Simulation summary

strontium mononitride (space group C2/m) by DFT-PBEsol → volume 20.7 Å³/atom
K3LiPt2O6 (space group C2/m), no spin by DFT-PBE → volume 13.1 Å³/atom
BaMg5Sb4 (space group P-3m1) by DFT (r2SCAN) → volume 29.3 Å³/atom
α-lead tetrafluorostannate (space group P4/nmm) by optB86b-vdW → volume 16.2 Å³/atom
Lu2CdSnO6 (space group Cm) by r²SCANh → volume 12.9 Å³/atom
K2O2 (space group Cmce) by DFT-PBE → volume 19.8 Å³/atom
CoNi3Zn2P2 (space group Pm) by DFT (r2SCAN) → volume 12.1 Å³/atom
Ta2MoOs (space group Fm-3m) by DFT (r2SCAN) → volume 16.2 Å³/atom
LiCeTl4 (space group P-3m1) by DFT-PBE → volume 27.6 Å³/atom
Ba2SrTaO6 (space group P1) by DFT-PBEsol → volume 16.1 Å³/atom
hexagonal Laves phase TaCr2 by DFT-PBE → volume 13.9 Å³/atom [measured: volume = 14.11 Å³/atom (diffraction)]
NiAs-type vanadium monosulfide by DFT-PBE → volume 13.3 Å³/atom [measured: volume = 14.21 Å³/atom (diffraction)]
CoBO3 (space group R-3c) by r²SCAN+U → volume 7.8 Å³/atom
lanthanum dioxymonocyanamide (space group Fmmm) by DFT (r2SCAN) → volume 16.0 Å³/atom
Cs2CdF4 (space group I4/mmm) by DFT (r2SCAN) → volume 21.1 Å³/atom
RbSc2F7 (space group P4/mmm) by hybrid DFT (HSE06) → volume 17.6 Å³/atom